Simulation summary

Experiment gives ZnCO3 (R-3c) a volume of 9.39 Å³/atom (diffraction). Calculations on smithsonite (ZnCO3) [R-3c] with DFT (PBE) yield an average volume per atom of 9.8 A^3/atom.